Simulation summary

crystal; space group; system; functional; remark; result; observed
SnSiO4; C2; -; SevenNet-l3i5 (machine-learned potential); -; energy of formation -2.03 eV per atom; -
Ta2Si; I4/mcm; neutral vacant Ta site, periodic cell with 24 atoms; PBEsol; -; "mean outward shift of the defect site's first shell of neighbours -0.021 Å; largest shift of a host atom 0.180 Å"; -
MnZn(110) surface; Pm-3m; t_film = 10.4 Å; PBEsol; doubtful; spin polarisation near the Fermi level -58.45 %; -
BN; F-43m; (110) surface, 7.7 Å film; non-SCC DFTB+LJ (tight binding); -; theoretical band gap 3.93 eV; bulk BN (zincblende, F-43m): band gap 6.4 eV (300 K)
In2Ga4Se3S3; Cm; -; PBE+D3(BJ); -; energy of formation -0.60 eV per atom; -
Li3Ga2(11-20) surface; R-3m; t_film = 8.7 Å; PBEsol; -; "mean distance to the nearest neighbour 2.636 Å; distance between the film's outermost nuclei 7.155 Å; shortest distance between two atoms 2.537 Å"; -
CdZn3O4; P3m1; neutral vacant Zn site (site 1 of 3), periodic cell with 32 atoms; PBEsol; -; "mean outward shift of the defect site's first shell of neighbours 0.159 Å; largest shift of a host atom 0.173 Å"; -
Pt; -; (001)-oriented film, thickness ~10 Å, Cu replacing the outermost Pt atoms; PBE; -; work function 4.34 eV; -
GeSiN2O; P21; (100) surface, 19.3 Å film; PBE0@PBE; -; electron affinity 2.98 eV; -
epsilon-TiO; -; -; PBE; -; volume 10.5 Å³ per atom; TiO (Fm-3m): volume 9.11 Å³/atom (diffraction)
MoSeTe; P6_3mc; two-dimensional (2D) nanosheet, 1-layer slab; rVV10; doubtful; electron affinity 3.69 eV; -
HfZrN2; C2/m; -; PBE; doubtful: it includes the strain energy of another functional's geometry; energy of formation -1.84 eV per atom; -
Bi2Sb2S3Te3; Cm; -; r2SCAN+rVV10; doubtful: it includes the strain energy of another functional's geometry; energy of formation -0.26 eV per atom; -
Ge2ZrTiO8; C222; -; PBEsol; -; energy of formation -2.48 eV per atom; -
Nb2CN(10-10) surface; R-3m; t_film = 5.4 Å; PET-OMat-S (machine-learned potential); -; surface energy 2.45 J/m²; -
SnSe2; -; neutral Sn vacancy in a sheet, under +0.5% of biaxial strain in its plane, 36-atom cell; HSE06; -; electron affinity 5.17 eV; -
R8 Si; R-3; substitutional As (site 1 of 2), 1-in-32 replacement; r2SCAN; doubtful; substitution energy 0.46 eV; -
Ta3TiC4; Pm-3m; Zr on the Ti site, 1-in-4 replacement; PBE; -; substitution energy 0.17 eV; -
BaLaGaO4(100) surface; I4mm; t_film = 4.0 Å; PBE; -; "mean distance to the nearest neighbour 2.157 Å; distance between the film's outermost nuclei 2.863 Å; shortest distance between two atoms 1.955 Å"; -
RuNiGeSi; Pmn21; (010) surface, 11.0 Å film; SevenNet-l3i5 (machine-learned potential); -; surface energy 1.68 J/m²; -
In; -; (001)-oriented film, thickness ~12 Å, Ti replacing the outermost In atoms; PBE; -; work function 3.75 eV; -
α-cristobalite SiO2; -; -; PBEsol; -; theoretical band gap 5.41 eV; SiO2 (phase not stated): band gap 9.0 eV (300 K)
In3Al2PAs4; Cm; Sn on the As site (site 1 of 4), 1-in-12 replacement; WC; doubtful: the moment doesn't fit the electron count, so bands are partly filled on this k-mesh; "net spin moment of the cell 0.506 μB; largest spin moment on one atom 0.051 μB"; -
NiSnBr6; R3; sheet, 1 layer; rev-vdW-DF2; -; net moment 0.25 μB per atom; -